Simulation summary

A Cd-on-In substitution (Cd(In)) in ordered CuIn0.5Ga0.5Te2 in I-42m (1/4 substitution) was studied in r2SCAN, where its substitution energy equals 0.2 eV.

An As-on-S substitution (As(S)) in LaSAt in R-3m (1/8 substitution) was studied in DSH, where its computed gap between filled and empty levels equals 1.655 eV, its net spin moment of the cell equals 1 μB and its largest spin moment on one atom equals 0.506 μB.

The (100) surface of USbSe in P4/nmm (6.1 Å film) was studied in HSE06, where its magnetic moment equals 0.8 μB per atom.

Within HSE06, a (010) slab of barium calcium uranium oxide Ba2CaUO6 in P2_1/c (6.1 Å thick) is found to have an electron affinity of 2.0 eV.

Within PBEsol, a neutral Sn monovacancy (V(Sn)) in Sr6SiSn2 in P31m (relative to the pure elements, supercell of 27 atoms) (remark: doubtful) is found to have a formation energy of 2.5 eV.

A neutral native I interstitial (I(i)) in caesium calcium iodide in R-3c (supercell size: 30 atoms) was studied in TM, where its net spin moment of the cell equals 1 μB.

Within r2SCAN+rVV10, MnB in Cmcm is found to have a formation energy of -0.5 eV per atom. In the lab, MnB (Pnma) shows a formation enthalpy of -75.3 kJ/mol (298 K).

Within MVS, neptunium monosulfide in Fm-3m is found to have a magnetic moment of 1.8 μB per atom.

A (100) slab of Ag-Cu compound AgCu6 in Immm (3.9 Å thick) was studied in r2SCAN, where its surface energy equals 1.6 J/m².

Within r2SCAN, a Pd-on-Cu substitution (Pd(Cu)) (site 2 of 2) in La-Cu-Ga compound La2Cu3Ga in Fmmm (16.7% Pd doping) is found to have a density of states within about 0.4 eV of the Fermi level of 0.734 states/eV per atom.

Within PBEsol, Cr substituting for Fe (12-fold site) in Fe6Ga2N in P4/mmm (1 in 24) is found to have a density of states within about 0.4 eV of the Fermi level of 0.962 states/eV per atom, a spin polarisation near the Fermi level of -17.57 %, a net spin moment of the cell of 32.19 μB and a largest spin moment on one atom of 2.343 μB.

A (010) slab of Al2BAs3 (approximately 11 Å thick, indexed in the ordered unit cell, with P on the outermost As sites) was studied in PBEsol, where its mean distance to the nearest neighbour equals 2.172 Å, its height between the outermost atoms equals 9.304 Å and its distance from a replaced site to the nearest atom of the rest of the film equals 1.980 Å.

Ru9Ir5 in P3m1 was studied in PET-OMat-S (machine-learned potential), where its shear modulus (Hill average) equals 156.0 GPa, its Young's modulus (Hill average) equals 400.6 GPa, its elastic constant C11 equals 547.5 GPa, its elastic constant C12 equals 182.7 GPa, its elastic constant C13 equals 182.6 GPa and its elastic constant C33 equals 595.9 GPa.

A neutral Ca monovacancy (V(Ca)) in calcium rhodium germanide CaRh2Ge2 in P4/nmm (relative to the pure elements, supercell of 30 atoms) was studied in vdW-DF2 (remark: doubtful: it includes the strain energy of another functional's geometry), where its formation energy equals 2.4 eV.

Within PET-OMat-S (machine-learned potential), a neutral Au monovacancy (V(Au)) (site 3 of 4) in Pd-Au-Ag compound PdAu9Ag2 in P4/mmm (relative to the pure elements, supercell of 24 atoms) is found to have a formation energy of 0.6 eV.

A (11-20) slab of ordered Mg0.5Cd0.5Te in R3m (6.9 Å thick) was studied in PBEsol, where its electron affinity equals 3.6 eV.

Within OFR2, a (001) slab of Ir-Rh compound Ir5Rh4 in Immm (22.8 Å thick) is found to have a work function of 5.4 eV.

A Zn-on-In substitution (Zn(In)) in ordered In0.5Ga0.5Sb in I-42d (1/8 substitution) was studied in r2SCAN, where its substitution energy equals 0.5 eV.

the strontium copper arsenide Sr2Cu6As5 in I4/mmm was studied in PBEsol, where its formation energy equals -0.4 eV per atom.

A neutral P antisite on the Ca site (P(Ca)) in calcium rhodium phosphide CaRh4P3 in P4/mmm (relative to the pure elements, supercell of 32 atoms) was studied in PET-OMat-S (machine-learned potential), where its formation energy equals 3.5 eV.

Within r2SCAN, the (110) surface of VCo4Al5 in P4/mmm (5.9 Å film) (remark: doubtful) is found to have a magnetic moment of 0.3 μB per atom.

A neutral native Ag interstitial (Ag(i)) in Ca-Ag compound Ca5Ag3 in Fmmm (Ag-rich case, periodic cell with 32 atoms) was studied in r2SCAN-L (remark: doubtful: it includes the strain energy of another functional's geometry), where its formation energy equals 0.5 eV.

A (100) slab of Ni-Au-In compound NiAu2In in I4/mmm (4.0 Å thick) was studied in BEEF-vdW (remark: doubtful: it includes the strain energy of another functional's geometry), where its surface energy equals 0.7 J/m².

Within r2SCAN+D3(BJ), YSi3 in I4/mmm is found to have a density of states within about 0.4 eV of the Fermi level of 0.330 states/eV per atom.

Within r2SCAN, the (001) surface of TiVO4 in Pmma (9.4 Å film) is found to have a density of states within about 0.2 eV of the Fermi level of 0.306 states/eV per atom, a spin polarisation near the Fermi level of 100 % and a largest spin moment on one atom of 0.922 μB.

the Zr-Pt-Pd compound ZrPtPd4 in F-43m was studied in EAM (force field), where its Poisson's ratio (Hill average) equals 0.392, its longitudinal speed of sound in a polycrystal equals 4.698 km/s, its transverse speed of sound in a polycrystal equals 1.979 km/s and its elastic Debye temperature equals 261.4 K.

Within HSE12s+SOC, the (110) surface of Hf2Zr2N3 in C2/m (9.2 Å film) is found to have a density of states within about 0.2 eV of the Fermi level of 0.464 states/eV per atom.

A Br-on-S substitution (Br(S)) (site 6 of 8) in hafnium tin platinum sulfide HfSn2PtS8 in P3m1 (1/24 substitution) was studied in r2SCAN+rVV10 (remark: doubtful: the moment doesn't fit the electron count, so bands are partly filled on this k-mesh), where its net spin moment of the cell equals 0.604 μB and its largest spin moment on one atom equals 0.055 μB.

Within HSE06, ordered KAlSe0.5S1.5 in P1 is found to have a computed band gap of 4.3 eV.

Within r2SCAN, the (100) surface of WAlO4 in Cmmm (6.3 Å film) is found to have a computed band gap of 0.0 eV.

Within PBEsol, a (100) slab of ordered GaP0.4As0.4Sb0.2 in C2 (8.9 Å thick) is found to have a surface energy of 1.0 J/m².

B2 ScZn in Pm-3m was studied in r2SCAN, where its lattice constant a equals 3.334 Å. When it is measured, a = 3.35 Å (diffraction).